Compound	Symmetry	Case	Method	Remark	Result	experimental value
monoclinic Ag2In2Te3Se	C2	-	r2SCANh	-	calculated lowest direct bandgap 1.03 eV; ρ 5.82 g/cm^3; energy relative to competing phases 7 meV/atom	-
Ga2SiI8	C2/m	-	HSE06	-	calculated band-gap energy 2.36 eV	-
YPd5Al2	I4/mmm	(100) surface	r²SCAN	-	surface energy 1.64 J/m²	-
tetragonal MnNi4	I4/m	Cl interstitial defect	r²SCAN	-	binding energy of a single interstitial Cl atom -3.75 eV; V(host + one Cl atom) − V(host) 21.4 Å^3; ΔM_tot of the cell on adding one Cl atom 0.06 Bohr magnetons	-
Bi4Te3S3	R3m	Mg on Bi's site	the study of a defect in HSE06 (with r2SCAN+rVV10's lattice and size correction)	-	HSE06 donor ionization energy 0.68 eV; acceptor transition level of the defect above the valence band maximum (HSE06) 0.07 eV; min(ET − EV, EC − ET) for the deepest defect level in HSE06 0.07 eV	-
tetragonal VCrIr2 (212)	P4/mmm	-	r²SCAN	-	WF 4.52 eV	-
monoclinic BaCu3Sb2 (001)	C2/m	-	r²SCAN	-	WF 2.38 eV	-
tetragonal Co4Pt5 (411)	I4/mmm	-	r²SCAN	-	WF 4.98 eV	-
monoclinic Ca2Ga2GeO7	P21	-	r²SCAN	-	formation enthalpy -2.48 eV atom⁻¹	-
BaZrO3	I4/mcm	-	r2SCAN+rVV10	-	shear elastic modulus 97 GPa; Young's modulus E 242 GPa	BaZrO3 (Pm-3m): shear modulus 103 GPa, Young's modulus 243 GPa
Li5Fe3Ti2O10	P-1	-	r2SCAN+U	-	formation enthalpy -2.37 eV atom⁻¹	-
tetragonal Zr3GeO8	I-42m	neutral O vacancy defect, in the oxygen-rich limit	r²SCAN	-	energy of formation 4.39 eV	-
Ruddlesden–Popper Sr3Ti2O7	I4/mmm	-	r2SCAN+rVV10	-	particle elongation (Gibbs–Wulff construction) 1; flatness of the crystal's equilibrium form 1.29; surface area fraction of the dominant form on the equilibrium crystal shape 39 %; weighted surface energy of the Wulff shape 1.165 J/m²; energy of formation for a particle 5 nanometres in size -3.340 eV atom⁻¹; sphericity of the Wulff shape 0.89	-
tetragonal BaHfN2	P4/nmm	-	r2SCAN+rVV10	-	bulk modulus K 116 GPa	-
triclinic AgCu3Al4Se8	P1	-	r2SCAN+rVV10	-	ρ 4.88 g/cm^3; energy relative to competing phases 6 meV/atom; E_coh 3.98 eV atom⁻¹	-
orthorhombic La2Pt3GaSi4	Ibam	-	r²SCAN	-	shear elastic modulus 66 GPa; Young's modulus E 170 GPa	-
monoclinic Sr2Pd6Ge	C2/m	Fe interstitial defect	r²SCAN	-	V(host + one Fe atom) − V(host) 19.8 Å^3; ΔM_tot of the cell on adding one Fe atom 3.34 Bohr magnetons	-
hexagonal Co2Al5	P63/mmc	temperature: 1600	PET-MAD, by classical dynamics at 300 K	-	linear thermal expansion coefficient at 300 K from molecular dynamics with a universal interatomic potential 11.4 ppm/K	-
triclinic SrLaTa2O3N3	P1	-	r²SCAN	-	atomic volume 13.2 Å³/atom	-
hexagonal Zr2SnN	P63/mmc	element: N	r2SCAN, initial state alone	-	site-averaged N 1s BE (initial-state approximation) 397.66 eV; range of initial-state N 1s binding energies across sites 0.00 eV	-
MgGe26Te27	Fm-3m	-	HSEsol	-	formation enthalpy -0.08 eV atom⁻¹	-
monoclinic Hf6CN5	C2/m	pH: 1	a Pourbaix diagram (r2SCAN, with tabulated energies of ions and oxides)	-	thermodynamic driving force for aqueous decomposition at pH 1 and a potential of 0.3 V 2.27 eV atom⁻¹; mole fraction of constituent elements other than O and H leached or evolved as gas at 0.3 V, pH 1 50 %; Pilling–Bedworth ratio for the O-containing solids formed at pH 1 and 0.3 V 1.5	-
rhombohedral Ag12HgS6	R-3	-	r2SCAN+rVV10	-	net magnetic moment μ 0.00 μB/atom	-
orthorhombic SmPdAl	Pnma	-	r²SCAN	-	bulk modulus K 98 GPa	-
rhombohedral BeNi7Sn8(BO3)16	R-3	-	r2SCAN+U	-	shear elastic modulus 89 GPa; Young's modulus E 229 GPa	-
monoclinic Zn2GeSiN4 (10-2)	P21	-	r²SCAN	-	surface energy 2.05 J/m²	-
monoclinic Zr3Te2S4	C2/m	-	HSE06	-	formation enthalpy -1.52 eV atom⁻¹	-
Mn2VSbO6	P21/c	-	r2SCAN+U	-	shear elastic modulus 84 GPa; Young's modulus E 219 GPa	-
Ge2BP	I-42d	-	r²SCAN	-	formation enthalpy -0.02 eV atom⁻¹	-
cubic ZrTiCo4	F-43m	-	r²SCAN	-	shear elastic modulus 76 GPa; Young's modulus E 197 GPa	-
ZrTi2S	Cmcm	-	r²SCAN	-	ρ 5.56 g/cm^3; energy relative to competing phases -44 meV/atom; E_coh 5.48 eV atom⁻¹; Fermi-level density of states 0.62 per eV per atom	-
ScCd5	Cmmm	(010) surface	RPBE	on (010), C next to Cd, O to Cd and Sc, at a higher saddle than the lowest, with the bond at 1.37 Å	DFT-RPBE transition state energy for dissociative chemisorption of CO2 1.40 eV	-